First-principles data

r2SCAN+rVV10 predicts that the (112) facet of ZnCd$_{2}$Te$_{3}$ [P4$_{2}$/mmc, No. 131] has a specific surface energy of 0.2 J/m².
r2SCAN+U predicts that Fe$_{2}$Ba$_{2}$GeO$_{7}$ [P2$_{1}$, No. 4] has an average volume per atom of 16 Å³ per atom.
HSE06+D3 gives CaC$_{2}$ [P6$_{3}$/mmc, No. 194] a calculated band-gap energy of 3.0 eV.
r2SCAN+rVV10 gives BiKTe$_{2}$ [R$\bar{3}$m, No. 166] a modulus of rigidity of 18 GPa and a modulus of elasticity of 44 GPa.
r2SCAN+U predicts that La2FeMoO6 [P21/c] has an average volume per atom of 13 Å³ per atom.
GGA-PBEsol gives ordered LaGa$_{1.5}$Al$_{0.5}$N$_{3}$ [P1, No. 1] an E$_{f}$ of -1.0 eV atom⁻¹.
r²SCAN gives the (10-13) surface of ZrTa2B6 [P6/mmm] an E$_{vac}$ − E$_{F}$ of 4.3 eV.
r²SCAN predicts that C11b NbSi$_{2}$ has a modulus of rigidity of 140 GPa and a modulus of elasticity of 334 GPa. When NbSi2 (P6222) is measured, the shear modulus is 153.2 GPa (single crystal, resonant ultrasound spectroscopy) and the Young's modulus is 362.8 GPa (single crystal, resonant ultrasound spectroscopy).
r²SCAN gives Nb$_{6}$SnSe$_{8}$ [P$\bar{3}$, No. 147] a calculated density of 7.07 g/cm³, an E$_{compound}$ − E$_{competing}$ phases of 60 meV per atom, a cohesive energy (E$_{coh}$) of 5.04 eV atom⁻¹ and a DOS(E$_{F}$) of 0.16 per eV per atom.
HSE06 with spin-orbit coupling gives AuBiPb$_{3}$S$_{5}$ [Cm, No. 8] a relative weight of the Rashba component in the HSE06 valence-band-edge spin texture of 92 %.
r²SCAN predicts that ordered ScCd$_{0.5}$Zn$_{0.5}$ [Fm$\bar{3}$m, No. 225] has a calculated density of 5.49 g/cm³, an E$_{compound}$ − E$_{competing}$ phases of 27 meV per atom, a cohesive energy (E$_{coh}$) of 2.99 eV atom⁻¹ and a DOS(E$_{F}$) of 0.79 per eV per atom.
r²SCAN gives the (331) surface of MnFeCo2 [Fm-3m] a specific surface energy of 2.8 J/m².
the RPA on the rivals' mixture (on r2SCAN's orbitals) gives Au$_{2}$HgO$_{4}$ [I4$_{1}$/a, No. 88] a RPA energy relative to competing phases of -80 meV per atom.
r²SCAN gives Sc2Al4C5 [R-3m] an average volume per atom of 12 Å³ per atom.
r²SCAN predicts that h-BN has a λ (r2SCAN, 0.05 holes/atom) of 0.16, a r2SCAN logarithmically averaged phonon energy ħω_log at a doping of 0.05 holes per atom of 38.1 meV, a T$_{c}$ (anisotropic, r2SCAN, 0.05 holes/atom) of 0.0 K and a superconducting T$_{c}$ at 0.05 holes/atom (r2SCAN) of 0.0 K.
GW (G0W0@r2SCAN) predicts that 3C-SiC [F$\bar{4}$3m, No. 216] has a calculated band-gap energy of 2.6 eV. When SiC (F-43m) is measured, the band gap is 2.4 eV (beta).